Computed values

compound & space group & case & theory & remark & result & lab value \\
\hline
InAlTe2 & I4/mcm & started as I4/mcm & DFT (PBEsol) & - & formation enthalpy -0.34 eV atom⁻¹ & - \\
Cs$_{2}$AlGaS$_{4}$ & C2 & - & DFT (PBEsol) & - & density 3.000 g/cm^3; average nearest-neighbor distance 2.575 Å; unit-cell edge length a 12.48 Å; length of lattice vector b 7.382 Å; unit-cell edge length c 5.921 Å; conventional unit cell angle β 95.13 ° & - \\
Pb$_{3}$SnSe$_{4}$ & C2/m & - & MS0 & - & calculated E$_{g}$^dir 0.198 eV & - \\
K$_{2}$HgSiTe$_{4}$ & P4/nbm & ordered P$\bar{4}$2m structure with 100% unlike-atom pairs & DFT-LDA & doubtful: it includes the strain energy of another functional's geometry & relative energy E$_{rel}$ (reference: I$\bar{4}$2m ordering) 12.50 meV atom⁻¹ & - \\
ordered Hf$_{0.5}$Ti$_{1.5}$P & I4mm & - & HSE06 hybrid DFT & - & elastic stiffness coefficient c$_{33}$ 341.4 GPa; elastic stiffness coefficient c$_{44}$ 81.10 GPa; Poisson's ratio ν$_{H}$ in the Hill approximation 0.274; longitudinal sound speed in the polycrystalline material 6.416 km s⁻¹; v$_{t}$ (polycrystal) 3.582 km s⁻¹; Debye characteristic temperature from elastic data 478.6 K & - \\
LaZnAl & P63mc & +1.12% shear strain between [11-20] and [1-100] & r2SCAN meta-GGA & - & average nearest-neighbor distance 2.838 Å; minimum distance from Zn to its nearest neighbors 2.693 Å; largest Zn–ligand distance in the first coordination shell 2.725 Å & - \\
Zr3TiS8 & R-3m & - & PET-MAD-S 1.6+D3(BJ) (machine-learned potential) & - & volume per atom 22.3 A^3/atom & - \\
Nb5WCo4 & P4/mmm & -0.75% uniaxial strain along [001] & HISS & - & calculated E$_{g}$ 0.00 eV & - \\
B2 VRu & Pm-3m & +2.4% uniaxial strain along [111], other dimensions held & WC & - & calculated E$_{g}$ 0.00 eV & unstrained VRu (CsCl type, Pm-3m): band gap 0 eV (a metal, no gap) \\
InAt & Fm-3m & - & DFT-LDA & - & volume per atom 39.6 A^3/atom & - \\
ReSTe & F$\bar{4}$3m & [110] axis strained by +3%, remaining dimensions unchanged & SCAN0 & - & calculated E$_{g}$^dir 1.626 eV & - \\
C$_{20}$H$_{12}$N$_{4}$S$_{4}$ & C2/c & 1 GPa & rVV10 & - & calculated E$_{g}$^dir 1.150 eV & - \\
TaC & P63/mmc & - & SCAN & - & formation enthalpy -0.49 eV atom⁻¹ & TaC (Fm-3m): formation enthalpy -144.1 kJ/mol (compiled thermochemical value) \\
SnSe$_{3}$ & P4/nmm & - & DFT (PBEsol) & - & density 6.116 g/cm^3; average nearest-neighbor distance 2.769 Å; unit-cell edge length a 3.872 Å; unit-cell edge length c 12.88 Å; mean Se-site bond distance (CN = 6) 2.947 Å & - \\
Ti$_{2}$NbVSi$_{4}$ & Pmmm & (010) plane strained biaxially by -4.5%, remaining dimensions unchanged & TPSS & - & average DOS within approximately ±0.2 eV of the Fermi level 0.460 states/eV per atom & - \\
CS2 & Pnma & at 1.5 GPa & HSE06+D3 & - & calculated E$_{g}$^dir 3.866 eV & - \\
Ti$_{3}$AuIn$_{2}$ & P4/mmm & -3% equibiaxial strain in (001) & PET-OMat-S (machine-learned potential) & - & volume per atom 17.9 A^3/atom & - \\
C$_{6}$H$_{7}$FO$_{3}$ & P1 & 1 GPa & rVV10 & - & electron effective mass m* 2.23 m0 & - \\
hexagonal tricobalt nitride & - & -1% equibiaxial strain in (11$\bar{2}$0) & DFT (PBEsol) & - & volume per atom 9.1 A^3/atom & - \\
BaFe$_{4}$O$_{7}$ & P6$_{3}$/m & +2.25% axial strain in the [1$\bar{1}$00] direction & r2SCAN meta-GGA & not the ground state & magnetic moment 1.67 μB/atom & - \\
Cr$_{4}$Ru & I4/m & - & r2SCAN meta-GGA & - & unit-cell edge length a 6.428 Å; unit-cell edge length c 2.848 Å; density 8.724 g/cm^3; average nearest-neighbor distance 2.458 Å; minimum distance from Ru to its nearest neighbors 2.552 Å; largest Ru–ligand distance in the first coordination shell 2.848 Å & - \\
InScPt$_{2}$Ga$_{2}$ & P$\bar{3}$m1 & - & MACE-MPA-0 (machine-learned potential) & - & volume per atom 17.7 A^3/atom & - \\
TaCoPt2Al4 & P4/mmm & on the lattice of TaCoNi2Al4 & DFT (PBEsol) & - & average nearest-neighbor distance 2.579 Å; mean Pt-site bond distance (CN = 12) 2.650 Å & - \\
K$_{4}$NiP$_{2}$ & R$\bar{3}$m & - & r2SCAN meta-GGA & not the ground state & density 2.000 g/cm^3; average nearest-neighbor distance 2.819 Å; unit-cell edge length a 5.544 Å; unit-cell edge length c 25.92 Å; mean Ni-site bond distance (CN = 2) 2.115 Å & - \\
SrCaPd$_{2}$CuGe$_{3}$ & P1 & -1% axial strain in the [001] direction & DFT (PBEsol) & - & volume per atom 19.6 A^3/atom & - \\
In$_{4}$AlN$_{4}$As & R3m & +2.4% axial strain in the [0001] direction & PET-OMat-S (machine-learned potential) & - & volume per atom 16.9 A^3/atom & - \\
La$_{3}$RuSn & Pm$\bar{3}$m & - & vdW-DF-cx & - & average DOS within approximately ±0.2 eV of the Fermi level 0.582 states/eV per atom & - \\
Co$_{2}$AgNi & P4/mmm & - & MACE-MPA-0 (machine-learned potential) & - & volume per atom 12.7 A^3/atom & - \\
stannite Cu2CdSnSe4 & I-42m & -3% uniaxial strain along [100] & r2SCAN meta-GGA & - & volume per atom 24.4 A^3/atom & unstrained Cu2CdSnSe4 (I-42m): volume 24.26 Å³/atom (diffraction) \\
Nb$_{2}$InO$_{6}$ & C2/m & 8 GPa & r2SCAN meta-GGA & - & largest Nb–ligand distance in the first coordination shell 2.199 Å; dilatation ΔV/V -7.842 % & - \\
body-centered cubic aluminum & - & 5 GPa & TM & - & average DOS within approximately ±0.2 eV of the Fermi level 0.396 states/eV per atom; average Fermi velocity 15.74 10⁵ m/s & - \\
Cu2MoCl6 & R-3 & +1.5% biaxial strain in the (0001) plane, other dimensions held & PBEsol+DMFT & doubtful: differences from other cells or methods may come from unequal k-meshes, smearings or other settings & largest paramagnetic-state d-shell local moment at long times 2.172 Bohr magnetons; largest instantaneous d-electron local moment 2.595 Bohr magnetons & - \\